r²SCAN run on SiO₂ (space group Cc), -0.8% biaxial strain in the (010) plane finished: static dielectric constant κ = 4 [measured: unstrained SiO2 (amorphous, vitreous silica): static permittivity 3.8 (293 K)]
r²SCAN run on Fr₂AsIBr₄ (space group I4mm) finished: calculated density = 4.580 g cm⁻³, average nearest-neighbor distance = 2.956 Å, lattice constant a = 8.334 Å, c-axis lattice parameter = 10.10 Å, ⟨d_NN⟩ (As site, 5-fold coordination) = 2.656 Å
PBEsol+SOC run on PtB (space group P63/mmc) finished: average volume per atom = 11 Å^3/atom [measured: volume 9.91 Å³/atom (diffraction)]
PBEsol run on Cu2GaAlTe4 (space group I-4) (remark: doubtful) finished: static dielectric constant κ = 14
HSE06 run on InGa₂AlAs₄ (space group P3m1) finished: calculated E_gap = 1.0 eV
HSE06 run on Na2BiIO6 (space group Fm-3m) (remark: doubtful: two programs disagree under PBEsol) finished: calculated smallest valence-to-conduction band gap at the same k-point = 3.591 eV
BEEF-vdW run on BaCd₂C₃N₆ (space group C2/m) finished: E_mix (ref. CdCN₂ and BaCN₂, both R-3m) = 12.21 meV atom⁻¹
PBEsol run on Rb₃K₃Te₂SSe₃ (space group R3) finished: B_0 = 16 GPa
PBEsol run on CrCo2GaC (space group P4/mmm) finished: DOS within ~0.4 eV of E_F = 0.778 states/eV per atom, electron spin polarization in an energy window around E_F = -25.52 %, highest spin magnetic moment among all atomic sites = 1.092 Bohr magnetons
PBEsol run on HfZrO₄ (space group I-4m2), at 10 GPa finished: average volume per atom = 13 Å^3/atom
HSE06 run on chalcopyrite CdSnAs₂ (space group I-42d), -0.5% biaxial strain in the (100) plane finished: average volume per atom = 28 Å^3/atom
PBE0 run on ilmenite-type NaNbO3 (space group R-3), -1% biaxial strain in the (0001) plane finished: calculated E_gap = 6.5 eV [measured: unstrained NaNbO3 (perovskite, Pbcm): band gap 3.3 eV]
vdW-DF-cx run on ZnIn₂TiO₆ (space group R3) finished: average volume per atom = 12 Å^3/atom
SevenNet-l3i5 (machine-learned potential) run on CsLi₂F₃ (space group I4/mmm) finished: ΔE_f = -2.8 eV atom⁻¹
PBEsol run on CsSnSe3 (space group P-1) finished: lowest zone-center optical phonon frequency (negative if imaginary) = 38.55 1/cm
PBEsol run on CuBOSe (space group Cc), at 1.5 GPa finished: static dielectric constant κ = 15
LDA run on Ba₄MnZn₃Ge₄ (space group I-42m) finished: DOS within ~0.4 eV of E_F = 0.357 states/eV per atom, electron spin polarization in an energy window around E_F = -2.70 %, highest spin magnetic moment among all atomic sites = 3.581 Bohr magnetons
PBEsol run on Mg₄Mn₄Si₃Ge (space group I4mm) (remark: not the ground state) finished: net magnetization = 0.6 μ_B/atom
r²SCAN run on Al3SeS (space group P2/m) finished: calculated E_gap = 0.0 eV
PBEsol run on Hg₂SiSe₃S (space group P1) (remark: doubtful) finished: static dielectric constant κ = 17
r²SCAN run on In₃B₂As₅ (space group Imm2) finished: lowest zone-center optical phonon frequency (negative if imaginary) = 43.61 1/cm
PBE0 run on 1T-HfSe₂, at 3 GPa finished: calculated E_gap = 1.5 eV [measured: HfSe2 (CdI2-type layered hexagonal, P-3m1) at ambient pressure: band gap 1.22 eV (single crystal, 300 K, optical absorption)]
mBEEF run on NaCa₂AsO (space group P4/mmm) finished: hole effective mass (harmonic mean over directions) = 0.275 m0
PBEsol run on Ba2LuPdO6 (space group Fm-3m) finished: Poisson's ratio (Voigt–Reuss–Hill average) = 0.271, polycrystalline longitudinal sound velocity = 5.695 km/s, isotropic aggregate V_S = 3.195 km/s, elastic Debye temperature θ_D = 440.4 K
PBEsol run on Pd₂AuZn₃ (space group P4/mmm) finished: lowest zone-center optical phonon frequency (negative if imaginary) = 61.93 1/cm
PET-OMat-S (machine-learned potential) run on IrPd2Al4 (space group Cmmm) finished: Voigt–Reuss–Hill shear modulus = 65.00 GPa, E_VRH = 169.5 GPa, Poisson's ratio (Voigt–Reuss–Hill average) = 0.304, polycrystalline longitudinal sound velocity = 5.437 km/s, isotropic aggregate V_S = 2.885 km/s, elastic Debye temperature θ_D = 384.3 K
rVV10 run on BiSb₃Se₄Te₂ (space group Pm) finished: ΔE_f = -0.2 eV atom⁻¹
r²SCAN run on Bi₂Sn₃P₆ (space group R3m), on the lattice of Bi2Sn3As6 finished: DOS within ~0.4 eV of E_F = 0.223 states/eV per atom
WC run on Ca₂Ni₃ (space group P-3m1) finished: DOS within ~0.2 eV of E_F = 0.855 states/eV per atom
r2SCAN+rVV10 run on BaCrF6 (space group R-3m), at 4 GPa finished: net magnetization = 0.2 μ_B/atom
r²SCAN run on RuO₂ (space group P4₂/mnm), +5.4% shear strain between [110] and [001] finished: electron-phonon resistivity at 300 K = 35 micro-ohm cm [measured: unstrained RuO2 (P42/mnm): resistivity 40 μΩ cm (298 K)]
PBEsol run on SrRu₂O₆ (space group P-31m) finished: ΔE_f = -1.5 eV atom⁻¹